Simulation summary

compound & space group & case & functional & remark & result & expt. \\
\hline
Ni-Ag compound NiAg & R$\bar{3}$m & (11$\bar{2}$0) in-plane biaxial strain of +1% & r²SCAN & - & electronic DOS g(E$_F$) 0.975 states/eV per atom; average electron speed at the Fermi level 3.418 10⁵ m/s & - \\
Ru$_2$O$_3$ (ruthenium(III) oxide) & R$\bar{3}$c & - & GGA-PBEsol & - & mean density of states in a window of roughly ±0.2 eV centred on E$_F$ 0.661 states/eV per atom & - \\
SnTe & - & sheet, +1.5% uniaxial strain in its plane, at right angles to a shortest lattice vector, other dimensions held & GGA-PBE & doubtful: the k-points may have missed a band edge, or a crossing of bands & electron affinity 3.50 eV & - \\
Al$_2$SbBi & Pm & Pm atomic arrangement with 56% mixed pairs & GGA-PBE & doubtful: it includes the strain energy of another functional's geometry & configurational energy relative to the ordered Pm structure containing 44% unlike pairs -1.278 meV/atom & - \\
SnHfO$_3$ (tin hafnium oxide) & - & two-dimensional crystal & WC & - & electron affinity 2.01 eV & - \\
C14 TiFe$_2$ & - & biaxially strained by -2.4% in the (0001) plane, cell otherwise fixed & r²SCAN & doubtful & mean density of states in a window of roughly ±0.4 eV centred on E$_F$ 0.797 states/eV per atom; spin polarization around the Fermi energy -8.46 %; largest local spin magnetic moment μ$_{spin}$ 1.826 Bohr magnetons & TiFe2 (P63/mmc): ordered moment 1.4 μB (for Fe, the largest, on the 6h site, at 4 K) \\
Ba4Ca3Mg13Ni4 & P4/m & - & GGA-PBE & - & unit-cell parameter a 11.81 Å; lattice constant c 4.883 Å & - \\
Ca2ScMnBi4 & P-4m2 & - & PET-OMat-S (machine-learned potential) & - & E$_f$ -0.42 eV per atom & - \\
Ga$_6$AsSb$_5$ & Cm & same cell size and shape as In$_6$AsSb$_5$ & r²SCAN & - & average nearest-neighbour interatomic distance 2.765 Å; average distance from the Ga site to its 4 nearest neighbors 2.809 Å & - \\
Mg$_3$CdCu$_2$Te$_6$ (magnesium cadmium copper telluride) & Pm & - & SevenNet-l3i5 (machine-learned potential) & - & Voigt–Reuss–Hill shear modulus 11.24 GPa; E$_{Hill}$ 30.12 GPa; Hill-averaged Poisson ratio 0.340; polycrystalline longitudinal sound velocity 3.154 km/s; S-wave velocity of the polycrystalline material 1.552 km/s; elastic-constant Debye temperature T$_D$ 163.5 K & - \\
SnPbSeTe & Pmn2$_1$ & - & rev-vdW-DF2 & - & maximum first-shell Sn–neighbour separation r$_{max}$ 2.870 Å & - \\
FeB-type titanium monosilicide & - & P = 20 GPa & SevenNet-0 (machine-learned potential) & - & atomic volume 13.4 Å³ per atom & - \\